First-principles data

[PBEsol] KAs4O6Br (space group P6/mmm), on the lattice of KAs4O6Cl: theoretical band gap = 3.0 eV
[mBJ] CdNa2STe (space group P3m1): directionally averaged hole effective mass (harmonic mean) = 0.508 m_0
[MACE-MPA-0+D3(BJ) (machine-learned potential)] elemental nitrogen (space group P6_3/mmc), external pressure of 1.5 GPa: average volume per atom = 18 A^3/atom
[HSE06] lithium boronitride (space group P4_2/mnm), external pressure of 5 GPa: average volume per atom = 9 A^3/atom [observed: Li3BN2 (P42/mnm) at ambient pressure: volume = 9.45 Å³/atom (diffraction)]
[r2SCAN] NiPrC2 (space group Amm2): formation enthalpy = -0.5 eV per atom
[PBEsol] CaPd2Ag4 (space group I4/mmm): lowest zone-center optical phonon frequency (negative if imaginary) = 65.62 1/cm, phonon-limited basal-plane resistivity at room temperature = 6.156 μΩ-cm, phonon resistivity ρ_ph parallel to c at room temperature = 9.887 μΩ-cm, EPC constant λ = 0.146, electronic MFP λ_e (T = 300 K) = 22.80 nm
[r2SCAN] Mg4IrCuIn2 (space group P-6m2): DOS near E_F (about ±0.2 eV) = 0.348 states/eV per atom
[PET-OMAD-S (machine-learned potential)] Cd4MgSe5 (space group I-4): shear modulus (VRH average) = 13.97 GPa, Hill Young's modulus E_H = 38.29 GPa, elastic stiffness coefficient c11 = 64.36 GPa, elastic stiffness coefficient c12 = 39.59 GPa, elastic stiffness coefficient c13 = 44.08 GPa, elastic stiffness coefficient c33 = 59.63 GPa
[r2SCAN] AuSrO2 (space group C2/m): formation enthalpy = -1.7 eV per atom
[HSE06] MgYPdAu (space group F-43m): DOS near E_F (about ±0.2 eV) = 0.480 states/eV per atom, average electron speed at the Fermi level = 8.386 10⁵ m/s
[PBEsol] PdCs2Se2 (space group Immm): formation enthalpy = -0.9 eV per atom
[PBEsol] Al2GaMgSr (space group Imm2): average volume per atom = 22 A^3/atom